According to r2SCAN+D3(BJ), MgGeP2O8 (space group C2/m) has an E_form of -2.42 eV/atom.
According to LDA, Mg3RhAg2 (space group P4/mmm) has an E_form of -0.35 eV/atom.
According to vdW-DF3-opt1, MgHg3S2Te2 (space group Pm) (remark: doubtful: it includes the strain energy of another functional's geometry) has an E_form of -0.34 eV/atom.
According to HSE06, Co2MnAl (space group P4/mmm) (remark: doubtful) has an E_form of -0.27 eV/atom. Experiment gives Co2MnAl (alloy, Pm-3m) a formation enthalpy of -110.4 kJ/mol (298 K, high-temperature direct synthesis calorimetry).